HSE06 run on SrBaI₂Cl₂ (R3m, #160) finished: calculated band gap = 5.47 eV
PBEsol run on Mg2Zn2SeTe3 (P-4m2) finished: εs = 9.7
PBEsol run on Al₂Cu₂TeSeS₂ (P1, #1) finished: atomic volume = 20.8 Å³/atom
PBEsol run on Ta4AlW5 (P4/mmm) finished: E_f = -0.03 eV/atom
WC run on alpha-Sn (Fd-3m, #227), -2% strain applied along the [110] axis finished: density of states N(E) averaged over approximately EF ± 0.2 eV = 0.082 states/eV per atom
MACE-MPA-0+D3(BJ) (machine-learned potential) run on BiSbTe₂Br₂ (Pm, #6) finished: atomic volume = 34.2 Å³/atom
vdW-DF3-opt1 run on Sc₄SrBaS₄Se₄ (C222, #21) finished: E_f = -1.85 eV/atom
r2SCAN run on Ba4PtP (P2/m), +1% biaxial strain in the (010) plane (remark: without LO-TO splitting) finished: highest optical phonon frequency at Γ = 207 cm-1
PBEsol run on C49 HfSi2 (Cmcm), at 8 GPa finished: atomic volume = 15.0 Å³/atom; vs measured: HfSi2 (Cmcm) at ambient pressure: volume 16.23 Å³/atom (diffraction)
rev-vdW-DF2 run on Ge2Sb2S2Te3 (R3m) finished: E_f = -0.15 eV/atom
MACE-MPA-0 (machine-learned potential) run on Ni2TaPO7 (Cm) (remark: not the ground state) finished: lowest optical-branch frequency at the BZ center (negative for an imaginary mode) = 87.36 cm-1
r2SCAN run on Cu₂AgPd₃ (P-3m1, #164) finished: atomic volume = 14.2 Å³/atom
SevenNet-0 (machine-learned potential) run on BaCoIn3 (Pm-3m) finished: lowest optical-branch frequency at the BZ center (negative for an imaginary mode) = -43.07 cm-1
PBEsol run on AlNb₃C (Pm-3m, #221) finished: density of states N(E) averaged over approximately EF ± 0.2 eV = 1.292 states/eV per atom, polycrystalline shear modulus in the Voigt-Reuss-Hill approximation = 28.17 GPa, VRH-averaged elastic modulus E = 80.74 GPa, C11 = 246.8 GPa, C12 = 178.0 GPa, C44 = 24.65 GPa
OFR2 run on PbGeTe4 (I422), +1% biaxial strain in the (001) plane finished: density of states N(E) averaged over approximately EF ± 0.2 eV = 0.153 states/eV per atom, E(ε) − E(0) = 1.478 meV per atom, mean in-plane normal stress in the tension-positive convention = 0.867 GPa
r2SCAN run on CuNiRu₂ (R-3m, #166) (remark: without LO-TO splitting) finished: highest optical phonon frequency at Γ = 260 cm-1
HSE06+BSE run on ordered Mg₀.₇₅Zn₀.₂₅O (Pmm2, #25) finished: index of refraction n at a wavelength of 589 nm accounting for electron-hole attraction = 1.827
r2SCAN run on AlSH (P-6m2) finished: crystal density = 3.014 g cm⁻³, mean nearest-neighbour (NN) spacing = 2.139 Å, unit-cell parameter a = 3.319 Å, unit cell dimension c = 3.467 Å, mean Al-site bond distance (CN = 3) = 1.916 Å
HISS run on Al₄Ni (R-3m, #166) (remark: without LO-TO splitting) finished: highest optical phonon frequency at Γ = 376 cm-1
MACE-MPA-0 (machine-learned potential) run on NiSi2 (Fm-3m), +0.75% biaxial strain in the (110) plane finished: atomic volume = 13.6 Å³/atom; vs measured: unstrained NiSi2 (Fm-3m): volume 13.17 Å³/atom (diffraction)
HSE06 run on MgHg4SeTe4 (Imm2) finished: calculated lowest direct bandgap = 0.324 eV
rVV10 run on HfV2S4Se2 (P-3m1) (remark: without LO-TO splitting) finished: highest optical phonon frequency at Γ = 340 cm-1
HSE06 run on VInO₂ (R-3m, #166), shear strain of +1.5% between the [0001] and [1-100] directions finished: calculated band gap = 0.00 eV
LDA run on MgBaSe₂ (Cmcm, #63) finished: atomic volume = 28.5 Å³/atom
r2SCAN run on BiNaK₂ (P6₃/mmc, #194) finished: hole effective mass (harmonic mean over directions) = 0.616 m0
HSE12s run on ordered Ge₀.₃₇₅Si₀.₆₂₅ (R3m, #160), -0.8% strain applied along the [0001] axis finished: atomic volume = 20.9 Å³/atom
MACE-MPA-0 (machine-learned potential) run on CrHf₂N₃ (Immm, #71), +1.5% (001) biaxial strain, out-of-plane dimension fixed (remark: without LO-TO splitting) finished: highest optical phonon frequency at Γ = 484 cm-1
r2SCAN run on ScCsSeTe (R3m, #160) finished: lowest optical-branch frequency at the BZ center (negative for an imaginary mode) = 56.05 cm-1, mean electronic dielectric constant ε∞ = 6.584, long-wavelength refractive index n∞ averaged over polarisation directions = 2.566
HSE06 run on MnAg₂SiS₃Se (Cm, #8) finished: max. atomic spin moment ms = 4.510 μB
HSE06 run on TiN (P-6m2), on the lattice of MoN finished: lowest optical-branch frequency at the BZ center (negative for an imaginary mode) = 394.6 cm-1
PBEsol run on YBO₂Se (Cmc2₁, #36) finished: atomic volume = 19.1 Å³/atom
PBEsol run on Ba4PoTe3 (Pm-3m), +1.6% biaxial strain in the (001) plane (remark: without LO-TO splitting) finished: highest optical phonon frequency at Γ = 102 cm-1